1. CdZnSSe in P3m1, +2.4% biaxial strain in the (0001) plane, other dimensions held: r2SCAN calculated band gap 1.48 eV [measured: Cd0.5Zn0.5S0.5Se0.5 (wurtzite, P63mc): band gap = 2.43 eV (film, 300 K, optical transmission)]
2. NiIBr, sheet, strained +2% along both in-plane axes: HSEsol calculated band gap 2.39 eV
3. Na4SnO3 in Cc, -0.8% biaxial strain in the (100) plane: PBEsol+D3(BJ) calculated band gap 1.89 eV
4. VTaAs2Br2, sheet: PBE calculated band gap 0.00 eV
5. tetragonal W2ReO9 in P4/mmm, #123: revPBE calculated band gap 0.00 eV
6. tetragonal ordered Sn0.25Ge0.75 in P-4m2, #115, uniaxial strain ε = +1% along [110]: LDA calculated band gap 0.00 eV
7. tetragonal RuCo2Ni2Si10 in I4mm, #107, at 12 gigapascals: PBEsol calculated band gap 0.00 eV
8. TaWSe4, sheet, using the TaWS4 cell parameters: r2SCAN calculated band gap 0.00 eV